Computed values

LiCaHGeO4 in P21; MACE-MPA-0+D3(BJ) (machine-learned potential) (remark: without LO-TO splitting); top optical phonon: 2097 cm-1
Hf3TiSe8 in Pmm2; DFT-PBE (remark: without LO-TO splitting); top optical phonon: 300 cm-1
InAlN2 in Cm; DFT-PBEsol (remark: without LO-TO splitting); top optical phonon: 753 cm-1
SnSi3 in R3m, -3% uniaxial strain parallel to [0001]; RPBE (remark: without LO-TO splitting); top optical phonon: 477 cm-1
MgTe in P63mc; MACE-MPA-0+D3(BJ) (machine-learned potential) (remark: without LO-TO splitting); top optical phonon: 265 cm-1
Sn4S3Te in R-3m; DFT-PBEsol (remark: without LO-TO splitting); top optical phonon: 219 cm-1
PbReO3 in P63mc; MACE-MPA-0 (machine-learned potential) (remark: doubtful: it relaxed to a cell whose proportions differ from the given one's by over 8%; without LO-TO splitting); top optical phonon: 609 cm-1
ZrSnS4, two-dimensional crystal, uniaxially strained in-plane by +2.4%, normal to a shortest lattice vector; DFT-PBEsol (remark: without LO-TO splitting); top optical phonon: 341 cm-1
FeCo2PtB4 in Pm; PET-OMat-S (machine-learned potential) (remark: without LO-TO splitting); top optical phonon: 673 cm-1
CoNiCu in P3m1; PET-OMat-S (machine-learned potential) (remark: without LO-TO splitting); top optical phonon: 267 cm-1
CdHg3STe3 in Pmm2, uniaxial ε_[100] = +2.25%, ε⊥ = 0; Stillinger-Weber (force field) (remark: without LO-TO splitting); top optical phonon: 319 cm-1
Cs4NBr in P-43m; revPBE (remark: without LO-TO splitting); top optical phonon: 226 cm-1
Ga2TeSe in P-6m2, +2.4% (0001) biaxial strain, out-of-plane dimension fixed; PBE+D3(BJ) (remark: without LO-TO splitting); top optical phonon: 282 cm-1
SnSiO4 in I41md; rigid-ion Morse (force field) (remark: without LO-TO splitting); top optical phonon: 994 cm-1
wurtzite SiC, (0001) plane strained biaxially by +1%; DFT-PBE (remark: without LO-TO splitting); top optical phonon: 807 cm-1; vs observed: unstrained SiC (3C (zinc blende), F-43m): highest zone-centre phonon 797.5 cm⁻¹ (292 K, FTIR reflectance)
rock salt MgS in Fm-3m; DFT-PBE (remark: without LO-TO splitting); top optical phonon: 226 cm-1; vs observed: highest zone-centre phonon 240 cm⁻¹ (infrared spectroscopy)